DFT results

crystal & space group & case & measured & functional & remark & result \\
\hline
trigonal ordered GaTe0.5Se0.5 & P3m1, #156 & 2D sheet, number of layers: 1 & - & PBEsol+D3(BJ) & doubtful & EA 3.70 eV \\
trigonal Mo1 Nb1 S1 Se3 & P3m1, #156 & - & - & rev-vdW-DF2 & doubtful: it includes the strain energy of another functional's geometry & E_f -0.82 eV per atom \\
monoclinic Cd2 Hg1 Mg1 Te4 & Cm, #8 & - & - & SevenNet-0+D3(BJ) (machine-learned potential) & - & E_f -0.41 eV per atom \\
trigonal Se3 Sn1 Te1 Zr1 & P3m1, #156 & In_Sn defect, 1 of 4 replaced & - & PBE+D3(BJ) & - & a 3.833 Å; lattice parameter c 12.16 Å; average bond length at the dopant site (6 nearest neighbors) 2.745 Å; change in average atomic volume -1.111 % \\
InGaSb2 & P3m1 & (11-20) surface, 4.5 Å film & - & HSE03 & - & VBM depth below vacuum 5.35 eV \\
rhombohedral CdCl2 (cadmium(II) chloride) & R-3m, #166 & 2D sheet, number of layers: 1 & - & HSE06@PBE & - & EA 3.65 eV \\
monoclinic ordered TiSi0.5Ge0.5 & C2/m, #12 & (100) facet, t_film = 6.6 Å & - & WC & doubtful: it includes the strain energy of another functional's geometry & surface energy σ 1.19 J m⁻² \\
rhombohedral Cd1 Mn1 Se1 Te1 & R3m, #160 & (11-20) facet, t_film = 6.5 Å & - & GGA-PBEsol & not the ground state & average distance from each atom to its closest neighbor 2.556 Å; slab thickness d between the centres of the outermost atoms 5.021 Å; shortest interatomic distance 2.454 Å \\
cubic spinel cadmium indium oxide & - & V_Cd^{×} defect, supercell size: 28 atoms, reference: pure elements & - & MACE-MPA-0 (machine-learned potential) & - & energy of formation 4.69 eV \\
CaAl2Si2-type BaCd2As2 & P-3m1, #164 & - & band gap 0.4 eV (CaAl2Si2-type trigonal, ceramic, four-probe electrical resistivity versus temperature) & r²SCAN & - & theoretical smallest valence-to-conduction band gap at the same k-point 0.720 eV \\
tetragonal Co1 Fe2 Mn1 & P4mm, #99 & (110) facet, t_film = 3.9 Å & - & LDA & doubtful: it includes the strain energy of another functional's geometry & surface energy σ 3.09 J m⁻² \\
trigonal Mo1 S2 Te2 W1 & P3m1, #156 & - & - & optB88-vdW & - & energy of mixing ΔE_mix (reference states: WMoTe4 and WMoS4, both in space group P-6m2) 76.47 meV per atom \\